Simulation summary

## Co2PtNiSi4 (Pm), -1% biaxial strain in the (010) plane
PET-OMat-S (machine-learned potential) results
cell volume per atom: 12.7 Å3/atom

## ZrSnS2Se2 (P3m1)
PBE+D3(BJ) results
cell volume per atom: 23.9 Å3/atom

## SnZnSeTe (Pm), -1% biaxial strain in the (001) plane
r2SCAN meta-GGA results
cell volume per atom: 30.0 Å3/atom

## Pt2Bi (P4/nmm), -1% biaxial strain in the (100) plane
PET-OMAD-S (machine-learned potential) results
cell volume per atom: 19.2 Å3/atom

## Ge2SbGaTe5 (P3m1)
rVV10 results
cell volume per atom: 30.4 Å3/atom

## WHfS4 (P-3m1)
r²SCAN+D3(BJ) results
cell volume per atom: 19.9 Å3/atom

## Sr2CuO2I2 (I4/mmm)
PBE+D3(BJ) results
cell volume per atom: 22.7 Å3/atom

## MgLaLuO4 (I4mm), at 9 GPa
r2SCAN meta-GGA results
cell volume per atom: 11.9 Å3/atom

## Ru2B3 (P63/mmc)
DFT-LDA results
cell volume per atom: 9.1 Å3/atom
measured: volume = 9.36 Å³/atom (diffraction)

## Sn2GeSi (R3m), -1.2% uniaxial strain along [11-20]
GFN1-xTB (tight binding) results
cell volume per atom: 27.6 Å3/atom

## CuAl5Se8 (F-43m)
optB88-vdW results
cell volume per atom: 21.6 Å3/atom

## TaSi7C4Ge4 (P3m1)
DFT (PBEsol) results
cell volume per atom: 14.7 Å3/atom

## monoclinic GaAlO3
MACE-MPA-0 (machine-learned potential) results
cell volume per atom: 10.4 Å3/atom

## ZrWSn2S8 (C2/m)
r2SCAN meta-GGA results
cell volume per atom: 23.5 Å3/atom

## Pb2ZrTiO6 (P4mm)
PET-OMAD-S (machine-learned potential) results
cell volume per atom: 13.4 Å3/atom

## MoP (P-6m2), -0.8% uniaxial strain along [11-20]
PET-MAD-S 1.6 (machine-learned potential) results
cell volume per atom: 14.4 Å3/atom
measured: unstrained MoP (P-6m2): volume = 14.35 Å³/atom (diffraction)